Calculated properties

We ran r2SCAN on La₅NiO₁₆Re₃ in P-1 and found that its highest spin moment of any atom is 1.640 Bohr magnetons.
We ran MACE-MPA-0+D3(BJ) (machine-learned potential) on ordered Sn₀.₅Ge₀.₅O₂ in Pmn2₁ (+4.5% [100] uniaxial strain) and found that its V/N is 11.1 Å³ per atom.
We ran PET-OMAD-S (machine-learned potential) on ordered In₀.₅Ga₁.₅O₃ in Cm (at p = 3 GPa) and found that its V/N is 10.8 Å³ per atom.
When H₃Li₂Na in P-3m1 (-1% [11-20] uniaxial strain) is calculated with PBEsol (remark: without LO-TO splitting), the top zone-centre optical mode is 1007 cm-1.
We ran PET-MAD-S 1.6 (machine-learned potential) on In4AlP2Sb3 in R3m and found that its formation energy per atom is -0.25 eV per atom.
We ran HSEsol on HgCdSe2 in P3m1 (on the lattice of HgMgSe2) and found that its computed E_g (direct) is 0.580 eV.
Experimentally, InP (F-43m) has a shear modulus of 34.3 GPa (isotropic average of measured elastic constants) and a Young's modulus of 89 GPa. We ran PBEsol+D3(BJ) on wurtzite InP in P63mc and found that its VRH shear modulus G is 31.59 GPa, its Hill-averaged Young's modulus is 82.26 GPa, its elastic modulus C11 is 114.7 GPa, its elastic modulus C12 is 51.51 GPa and its elastic modulus C13 is 39.32 GPa.
We ran EAM (force field) on Cu₃Ni in Fm-3m and found that its softest optical mode frequency at q = 0 (negative if unstable) is 177.8 cm-1.